formula, symmetry, case, method, remark, result, lab value
CaNO2Ta, Pmc21, -, vdW-DF2, -, ΔE_f -2.71 eV/atom, -
S2Zn, Pa-3, at the r2SCAN geometry, CAM-B3LYP, -, calculated direct band gap 5.85 eV, -
orthorhombic S2Si, -, -, PBEsol, -, ΔE_f -0.66 eV/atom, "formation enthalpy = -250 kJ/mol (298 K, thermochemical tables)"
Na2O3S, P-3, -, r²SCAN, -, length of lattice vector a 5.440 Å; lattice constant c 6.029 Å, "a = 5.451, c = 6.152 Å (hexagonal)"
AuCu3-type LuPt3, -, -, r²SCAN, -, V/N 16.6 Å3/atom, volume = 16.33 Å³/atom (diffraction)
PbCl2-type BaI2, -, -, r2SCAN0, -, calculated energy gap 5.27 eV, -
rock-salt RbF, Fm-3m, -, HSEsol, "of the electrons alone, at long wavelengths", refractive index 1.42; birefringence magnitude 0.000, refractive index = 1.397 (at 589 nm)
ferberite (FeO4W), P2/c, -, PBE0, in its own antiferromagnetic order, magnetization M 0.00 μB/atom, -
CsErSe3Zn, Cmcm, -, BEEF-vdW, -, V/N 31.3 Å3/atom, "volume = 29.45 Å³/atom (153 K, diffraction)"
hcp Tb, -, -, r²SCAN, in its own antiferromagnetic order; 4f moments left out, magnetization M 0.00 μB/atom, saturation moment per atom = 9.34 μB (magnetization)
A15 Nb3Sn, -, -, rVV10, -, ΔE_f -0.13 eV/atom, "NbSn0.3333 (alloy, Pm-3n): formation enthalpy = -21.59 kJ/mol (298 K, Knudsen effusion mass spectrometry at high temperature)"
O6RbTe2Y, Pnma, -, rVV10, -, calculated energy gap 2.86 eV, -